Simulation summary

Task: estimate the PBEsol result for anatase HfO2 ((001) biaxial strain, ε = -0.5%).
Answer: energy relative to the unstrained structure 0.701 meV/atom and average in-plane stress (tensile positive) -1.482 GPa

Q: What does PBEsol give for SnSb (P6/mmm, hexagonal)?
A: The V/N is 27.4 Å^3/atom.
As measured, SnSb (Fm-3m) has a volume of 28.79 Å³/atom (diffraction).

Q: What does WC give for CoNi3Ge2Si2 (Pm, monoclinic) (uniaxial ε_[001] = +1.5%, ε⊥ = 0)?
A: The calculated energy gap is 0.00 eV.

Q: What does MACE-MPA-0 (machine-learned potential) give for PdNi3Ge2Si2 (Pm, monoclinic)?
A: The V/N is 13.5 Å^3/atom.

Task: estimate the LDA result for Pd3Co2NiSi3 (Pm, monoclinic) (cell parameters taken from Pd3Pt2NiSi3).
Answer: density of states within about 0.2 eV of the Fermi energy 0.707 states/eV per atom, electron spin polarization in an energy window around EF -35.06 % and maximum local spin moment 0.854 μB

Q: What does rigid-ion Morse (force field) give for CaZrO3 (P3m1, trigonal) ((0001) biaxial strain, ε = +1%) (remark: without LO-TO splitting)?
A: The top zone-centre optical mode is 720 cm⁻¹.

Q: What does LDA give for Mg2HgZnS4 (Cm, monoclinic)?
A: The calculated energy gap is 1.15 eV.

Task: estimate the MACE-MPA-0 (machine-learned potential) result for Sr2NbSnO6 (P4/m, tetragonal) (remark: without LO-TO splitting).
Answer: top zone-centre optical mode 553 cm⁻¹

Q: What does SevenNet-l3i5 (machine-learned potential) give for Be2ZnCl6 (C222, orthorhombic) (remark: without LO-TO splitting)?
A: The top zone-centre optical mode is 522 cm⁻¹.

Task: estimate the Stillinger-Weber (force field) result for ZnS (P6_3mc, hexagonal) ((0001) biaxial strain, ε = -0.8%).
Answer: V/N 19.6 Å^3/atom
In experiments on unstrained ZnS (16-layer polytype, P63mc), the volume is 19.78 Å³/atom (diffraction).

Q: What does PBE+D3(BJ) give for W4Se7Te (P3m1, trigonal) ((0001) biaxial strain, ε = -4.5%)?
A: The hole effective mass (harmonic mean over directions) is 0.619 m0, the energy relative to the unstrained structure is 64.64 meV/atom and the average in-plane stress (tensile positive) is -12.21 GPa.

Q: What does LDA give for Zr2S3Se (P3m1, trigonal)?
A: The me* is 0.60 m0.

Q: What does LDA give for zincblende SnC (remark: doubtful: the pseudopotential, basis or grid may have caused an error)?
A: The calculated energy gap is 1.31 eV.

Task: estimate the PBEsol result for MnFe2Ni3 (Pmmm, orthorhombic) (-3.6% (100) biaxial strain, out-of-plane dimension fixed).
Answer: density of states within about 0.2 eV of the Fermi energy 1.085 states/eV per atom, electron spin polarization in an energy window around EF 22.33 %, maximum local spin moment 2.257 μB and average in-plane stress (tensile positive) -21.94 GPa

Q: What does PBE give for MnNiAs (P-62m, hexagonal) (under an applied pressure of 6 GPa)?
A: The magnetic moment is 0.82 μ_B/atom.

Q: What does PBEsol give for WP (P-6m2)?
A: The density of states within about 0.2 eV of the Fermi energy is 0.379 states/eV per atom, the mean magnitude of the group velocity on the Fermi surface is 6.872 10⁵ m/s, the Hill shear modulus is 152.4 GPa, the Young's modulus (Voigt–Reuss–Hill average) is 382.3 GPa, the elastic constant C11 is 394.4 GPa and the elastic constant C12 is 145.4 GPa.

Task: estimate the SevenNet-l3i5 (machine-learned potential) result for HfTiCr2N4 (P2/m, monoclinic) (remark: without LO-TO splitting).
Answer: top zone-centre optical mode 535 cm⁻¹

Task: estimate the PBE result for L12 AuCu3 (Pm-3m, cubic) ((001) biaxial strain, ε = +0.8%).
Answer: V/N 13.6 Å^3/atom
In the lab, unstrained AuCu3 (Pm-3m) shows a volume of 13.08 Å³/atom (diffraction).

Q: What does Tersoff (force field) give for SiGe (Imm2, orthorhombic) (+2% (001) biaxial strain, out-of-plane dimension fixed) (remark: without LO-TO splitting)?
A: The top zone-centre optical mode is 478 cm⁻¹.
When Si0.5Ge0.5 (diamond-type random alloy, Fd-3m) is measured, the highest zone-centre phonon is 490 cm⁻¹ (film, 300 K, Raman scattering).

Task: estimate the PBEsol result for SrPbTi2O6 (Pmm2, orthorhombic) ((100) biaxial strain, ε = +1.6%).
Answer: unit-cell parameter a 3.853 Å, unit cell dimension b 7.922 Å, unit cell dimension c 4.059 Å, theoretical density 6.521 g cm⁻³, mean nearest-neighbour distance 2.022 Å and shortest Pb–neighbor distance in the first coordination shell 2.486 Å

Q: What does SevenNet-l3i5 (machine-learned potential) give for B2 AuMg (Pm-3m, cubic)?
A: The V/N is 18.1 Å^3/atom.
Measurements on it find a volume of 17.31 Å³/atom (diffraction).

Q: What does PBE give for CuGaBS4 (I-4, tetragonal)?
A: The V/N is 17.8 Å^3/atom.

Task: estimate the MACE-MPA-0 (machine-learned potential) result for BaSrTi2O6 (Cm, monoclinic) ((001) biaxial strain, ε = -3%).
Answer: V/N 12.8 Å^3/atom

Q: What does PBE+D3(BJ) give for Hf2ZrSSe5 (P3m1, trigonal)?
A: The V/N is 23.9 Å^3/atom.